Simulation summary

[DFT (PBE)] LiVI4, ultrathin sheet (remark: not the ground state): maximum atom-resolved spin moment = 1.896 μ_B
[hybrid DFT (HSE06)] ScBiFe2O6 [R3] (remark: not the ground state): maximum atom-resolved spin moment = 3.977 μ_B
[DFT (PBE)] fcc nickel, ferromagnetic order: maximum atom-resolved spin moment = 0.702 μ_B [lab value: Ni (Fm-3m): ordered moment = 0.62 μB (for Ni, neutron scattering)]
[DFT (r2SCAN)] LiMn3O4 [C2/m]: maximum atom-resolved spin moment = 4.450 μ_B
[PBEsol+U] sodium ferrite (NaFeO2) [C2/m]: maximum atom-resolved spin moment = 4.168 μ_B [lab value: NaFeO2 (β, Pna21): ordered moment = 4.2 μB (for Fe, 290 K)]
[hybrid DFT (HSE06)] CrTaO4 [Cmmm], -3% biaxial strain in the (001) plane, other dimensions held: maximum atom-resolved spin moment = 2.854 μ_B
[HSEsol] Tl2VCS [P-6m2]: maximum atom-resolved spin moment = 1.163 μ_B
[PBE+U] Fe2S3O9 [P6_3/m]: maximum atom-resolved spin moment = 4.290 μ_B